First-principles data

## KNbO3 (#148)
DFT (PBE) results
remark: doubtful: it includes the strain energy of another functional's geometry
E_f: -2.55 eV per atom
measured: KNbO3 (orthorhombic perovskite, Amm2): formation enthalpy = -1336 kJ/mol (powder, 298 K, oxide melt solution calorimetry with thermochemical cycle)